Calculated properties

DFT-r2SCAN gives LaPd intermetallic (space group Cmcm, orthorhombic) a mean atomic volume of 25.6 Å3/atom. DFT-r2SCAN predicts that zirconium tungstate (ZrW2O8) (space group P213, cubic) has a mean atomic volume of 17.8 Å3/atom. When it is measured, the volume is 17.44 Å³/atom (diffraction). DFT-r2SCAN gives anhydrite (calcium sulfate) (space group Cmcm, orthorhombic) a mean atomic volume of 12.7 Å3/atom. In experiments on it, the volume is 12.73 Å³/atom (diffraction). r2SCAN+rVV10 gives SrB2H6 (space group R3m) a mean atomic volume of 10.2 Å3/atom.